formula, symmetry, experiment, functional, volume per atom [Å^3/atom]
Sb2SeTe2, P21/m, "Sb2SeTe2 (R-3m): volume = 30.32 Å³/atom (302 K, diffraction)", PET-MAD-S 1.6+D3(BJ) (machine-learned potential), 30.9
Ti₅Si, "Cmmm, orthorhombic", -, PET-OMAD-S (machine-learned potential), 15.6
Pd₂ThGe₂, "I4/mmm, tetragonal", -, GGA-PBEsol, 18.5
PdSrSi, "P2₁3, cubic", -, PET-OMat-S (machine-learned potential), 23.8